Simulation summary

1. BaAg2SnS4 [I222]: hybrid DFT (HSE06) calculated band gap E_g 1.4 eV; vs measured: band gap = 1.77 eV (orthorhombic, single crystal)
2. ordered Ta0.375Nb0.625 [P4/mmm]: DFT-PBEsol E_f 0.0 eV per atom
3. Ag3Ge5P6 [I-43m]: hybrid DFT (HSE06) valence-band N_v*K* at the HSE06 level 22.3, hole mass m_h along the lowest-mass direction with the HSE06 hybrid functional 0.67 m_e, maximum effective mass of holes over all directions with the HSE06 hybrid functional 0.67 m_e, minimum vertical separation between the two highest valence bands near the VBM (HSE06) 0.77 eV, assured hole Fermi surface complexity factor (HSE06) 22.3, assured hole density-of-states effective mass (HSE06) 5.34 m_e
4. SrCaZn2As3 [C2/m], start: r²SCAN: GW (G₀W₀@r²SCAN) calculated band gap E_g 1.0 eV
5. HgTl2 [I4/mmm]: r²SCAN+rVV10 mass density 12.23 g cm⁻³, energy above the convex hull of competing phases 14 meV/atom, atomisation energy per atom 1.82 eV per atom, density of states at the Fermi level 0.51 per eV per atom
6. Fe12GaSi3 [R-3m], (11-20) face: DFT (r2SCAN) surface formation energy 2.0 J/m2
7. Co3Al3Si4 [Im-3m], (1 1 1) face, spin-restricted: DFT (r2SCAN) work function 4.5 eV
8. Sc2BiO [P4/nmm]: r²SCAN+rVV10 mass density 6.58 g cm⁻³, energy above the convex hull of competing phases 425 meV/atom, atomisation energy per atom 5.12 eV per atom, density of states at the Fermi level 0.42 per eV per atom
9. Bi7ScGe8Te20 [P3m1]: r²SCAN+D4 net spin moment 0.0 μB per atom
10. Ru5Ir [P-62m]: DFT (r2SCAN) net spin moment 0.0 μB per atom
11. BaTi6O12 [I4/m]: r²SCAN+U mass density 4.44 g cm⁻³, energy above the convex hull of competing phases 0 meV/atom
12. cubic strontium titanium oxide [Pm-3m]: DFT (r2SCAN) clamped-ion permittivity ε_∞ computed with the r2SCAN functional 5.59; vs measured: electronic permittivity = 5.1 (cubic perovskite, single crystal, ellipsometry)